According to DFT (r2SCAN), monoclinic ZrTi$_{5}$N$_{6}$ [C2/m, monoclinic] has a B$_{0}$ of 284 GPa.
According to DFT (r2SCAN), Sc2Ni2In [Cmmm] has a B$_{0}$ of 99 GPa.
According to r²SCAN+U, cubic Sr$_{2}$NiO$_{4}$ [Fd$\bar{3}$m, cubic] has a B$_{0}$ of 102 GPa.
According to DFT (r2SCAN), monoclinic PtAuSb$_{4}$ [P2$_{1}$/c, monoclinic] has a B$_{0}$ of 96 GPa.
According to DFT (r2SCAN), ScFeCo2 [R-3m] has a B$_{0}$ of 146 GPa.
According to DFT (r2SCAN), orthorhombic La$_{3}$Sn$_{4}$ [Cmcm, orthorhombic] has a B$_{0}$ of 57 GPa.
According to DFT (r2SCAN), orthorhombic Y$_{6}$Ru$_{5}$Cu [Cmmm, orthorhombic] has a B$_{0}$ of 111 GPa.
At the DFT (r2SCAN) level, Sr3CaRh8 [R3m] shows a B$_{0}$ of 122 GPa.
At the DFT (r2SCAN) level, FeNi5 [Cmmm] shows a B$_{0}$ of 213 GPa.
At the DFT (r2SCAN) level, Pb3(PO4)2 [C2/c] shows a B$_{0}$ of 42 GPa. Experiment gives Pb3(PO4)2 (trigonal high-pressure phase, R-3m) a bulk modulus of 43.93 GPa (298 K, fit to data at 1.8-6 GPa, extrapolated to zero pressure, compression).
According to DFT (r2SCAN), tetragonal Sr$_{2}$Zn$_{4}$GaAl$_{3}$ [P$\bar{4}$m2, tetragonal] has a B$_{0}$ of 58 GPa.
At the DFT (r2SCAN) level, TiCu2Ga3 [Cmmm] shows a B$_{0}$ of 125 GPa.
According to DFT (r2SCAN), orthorhombic Ca$_{5}$Al$_{2}$N$_{4}$ [Cmce, orthorhombic] has a B$_{0}$ of 75 GPa.
At the DFT (r2SCAN) level, SrPt2Si2 [P4/nmm] shows a B$_{0}$ of 125 GPa.
According to DFT (r2SCAN), hexagonal Mg$_{2}$RhGa$_{3}$ [P6$_{3}$/mmc, hexagonal] has a B$_{0}$ of 99 GPa.
According to DFT (r2SCAN), CaLa2Mg6 [P6/mmm] has a B$_{0}$ of 32 GPa.
At the DFT (r2SCAN) level, tetragonal Sc$_{4}$HfN$_{4}$ [I4/m, tetragonal] shows a B$_{0}$ of 179 GPa.
At the r²SCAN+rVV10 level, monoclinic C$_{8}$H$_{4}$N$_{8}$ [P2$_{1}$, monoclinic] shows a B$_{0}$ of 14 GPa.
According to DFT (r2SCAN), monoclinic Sc$_{2}$Fe$_{2}$CP$_{2}$ [C2/m, monoclinic] has a B$_{0}$ of 116 GPa.
According to DFT (r2SCAN), hexagonal Zr$_{5}$CuPb$_{3}$ [P6$_{3}$/mcm, hexagonal] has a B$_{0}$ of 110 GPa.
According to DFT (r2SCAN), Y2RhSnSi [C2/m] has a B$_{0}$ of 94 GPa.
At the r²SCAN+rVV10 level, gamma-In$_{2}$Se$_{3}$ [P6$_{1}$, hexagonal] shows a B$_{0}$ of 28 GPa. When In2Se3 (P61) is measured, the bulk modulus is 28.2 GPa (powder, synchrotron X-ray diffraction to 3 GPa).
According to DFT (r2SCAN), tetragonal Ca$_{2}$CuZn$_{4}$Ga$_{3}$ [P$\bar{4}$m2, tetragonal] has a B$_{0}$ of 68 GPa.
At the DFT (r2SCAN) level, B₆Co₁₂Dy [#166] shows a B$_{0}$ of 218 GPa.